Computed values

Ba1 O6 Pb2 Sr1 (space group Imm2, No. 44)
functional: DFT-HSE06
theoretical minimum direct band gap: 0.874 eV

Al8 As7 Sb1 (space group P-4m2, No. 115)
functional: DFT-HSE06
theoretical minimum direct band gap: 1.738 eV

Al5 As1 Sb4 (space group R3m, No. 160), at 0.5 GPa
functional: DFT-r2SCAN
theoretical minimum direct band gap: 0.817 eV

wurtzite InN (space group P63mc), +1.5% shear strain between [1-100] and [0001]
functional: DFT-r2SCAN
remark: doubtful: the gap is so narrow that the bands may be crossed or inverted
theoretical minimum direct band gap: 0.069 eV
lab value: unstrained InN (P63mc): band gap 0.7 eV (photoluminescence)

Ag2 Ba1 Ca1 F2 Te2 (space group P4mm, No. 99), at 1 GPa
functional: DD-RSH-CAM
theoretical minimum direct band gap: 2.730 eV

tin(IV) oxide (space group Pbca, No. 61), +1.5% biaxial strain in the (001) plane, other dimensions held
functional: DFT-HSE06
theoretical minimum direct band gap: 2.253 eV
energy difference ΔE with respect to the unstrained lattice: 2.414 meV/atom
average in-plane stress (σxx + σyy)/2 (tensile > 0): -0.135 GPa
lab value: unstrained SnO2 (P42/mnm): band gap 3.6 eV (300 K, optical)

B1 Ga2 P3 (space group P3m1, No. 156), +2.4% uniaxial strain along [0001]
functional: DFT (LDA)
theoretical minimum direct band gap: 0.969 eV

RbKLi2Se2 (space group P4mm), -3% biaxial strain in the (110) plane
functional: DFT-HSE06
theoretical minimum direct band gap: 3.587 eV

Cd2 Cl1 I2 Mg1 P1 (space group Pm, No. 6)
functional: DFT-HSE06
theoretical minimum direct band gap: 2.369 eV

Al2S3 (space group C2/m)
functional: M08-HX
theoretical minimum direct band gap: 5.576 eV
lab value: Al2S3 (α, P61): band gap 4.1 eV (300 K)

I6 K2 Lu1 Tl1 (space group R3, No. 146)
functional: DFT-HSE06
theoretical minimum direct band gap: 4.229 eV

K1 La2 Nb1 O6 (space group C2/m, No. 12), +1% biaxial strain in the (001) plane
functional: HSEsol
theoretical minimum direct band gap: 5.264 eV
energy difference ΔE with respect to the unstrained lattice: 2.003 meV/atom
average in-plane stress (σxx + σyy)/2 (tensile > 0): 2.064 GPa

As1 B3 P1 Sb1 (space group P3m1, No. 156)
functional: sX-LDA
theoretical minimum direct band gap: 2.142 eV
reciprocal of the direction-averaged inverse hole effective mass: 0.259 mₑ

Al1 B1 Ga2 Sb4 (space group P-42m, No. 111)
functional: DFT-HSE06
theoretical minimum direct band gap: 0.851 eV

Mg1 O2 Zn1 (space group Cmmm, No. 65), at 4.5 GPa
functional: DFT (LDA)
theoretical minimum direct band gap: 2.104 eV
lab value: Mg1 O2 Zn1 (alloy, P63mc): band gap 4.5 eV (film)

Ag2HgSiSSe3 (space group Cm)
functional: DFT-HSE06
theoretical minimum direct band gap: 1.190 eV

Cs5HBr3F (space group Cm)
functional: DFT-PBEsol
theoretical minimum direct band gap: 3.256 eV

InGaSTe2 (space group Cc)
functional: evGW@r²SCAN
theoretical minimum direct band gap: 2.599 eV

Cl4 Cs2 I2 Te1 (space group I4/m, No. 87)
functional: r²SCAN-L
theoretical minimum direct band gap: 2.015 eV

Ge1 Mg1 S3 (space group R-3, No. 148)
functional: DFT-HSE06
theoretical minimum direct band gap: 2.080 eV
reciprocal of the direction-averaged inverse hole effective mass: 0.630 mₑ

Cu2TiSe3 (space group C2/m), on the lattice of Cu2HfSe3
functional: HISS+SOC
theoretical minimum direct band gap: 1.487 eV

AgRhS2 (space group R-3m), on the lattice of AuRhS2
functional: DFT-PBEsol
theoretical minimum direct band gap: 1.010 eV

As2 Ba1 Mg2 (space group I4/mmm, No. 139)
functional: DFT (LDA)
theoretical minimum direct band gap: 0.986 eV

Al4 As2 P1 Sb1 (space group R3m, No. 160), +2% uniaxial strain along [0001]
functional: DFT-PBEsol
theoretical minimum direct band gap: 0.526 eV